| Crystal | Space group | System | Method | Remark | Result | lab value |
|---|---|---|---|---|---|---|
| orthorhombic HfTa2Si6 | C222, orthorhombic | - | PET-OMAD-S (machine-learned potential) | - | Voigt–Reuss–Hill shear modulus 116.1 GPa; Young's modulus (Voigt–Reuss–Hill average) 281.8 GPa; Poisson's ratio (Voigt–Reuss–Hill average) 0.214; speed of sound (longitudinal, polycrystalline) 5.999 km s⁻¹; isotropic aggregate V_S 3.620 km s⁻¹; Θ_D (elastic) 485.7 K | - |
| orthorhombic ordered Ba0.5Sr0.5TiO3 | Amm2, orthorhombic | nickel incorporated on the titanium sublattice, 1 in 8 | HSE | doubtful | theoretical max. energy gap near E_F 1.667 eV | Ba0.5Sr0.5TiO3 (alloy, Pm-3m): optical gap = 3.05 eV (film, spin-coated at 5500 rpm on Si(100), annealed 850 C, reflectance Tauc plot) |
| trigonal Ga2AlAs3(11-20) surface | P3m1, trigonal | 8.1 Å film | GGA-PBEsol | - | theoretical E_g 1.05 eV | - |
| orthorhombic IrPt7 | Cmmm, orthorhombic | - | GGA-PBE | - | density of states within about 0.4 eV of the Fermi energy 1.464 states/eV per atom | - |
| CeHfO4 | P4/mmm | - | GGA-PBE | - | mean clamped-ion dielectric constant 6.704; orientationally averaged refractive index in the long-wavelength limit 2.589 | - |
| hexagonal InP | P63/mmc, hexagonal | - | DFT-LDA | doubtful: it includes the strain energy of another functional's geometry | heat of formation 0.04 eV per atom | InP (F-43m): formation enthalpy = -88.7 kJ/mol (298 K) |
| orthorhombic Cu3CdAl8 | Cmmm, orthorhombic | - | GGA-PBE | - | density of states within about 0.4 eV of the Fermi energy 0.277 states/eV per atom | - |
| eta-AuSn4 | Ccce, orthorhombic | - | r²SCAN | - | volume per atom 25.5 Å3/atom | AuSn4 (Aea2): volume = 24.84 Å³/atom (diffraction) |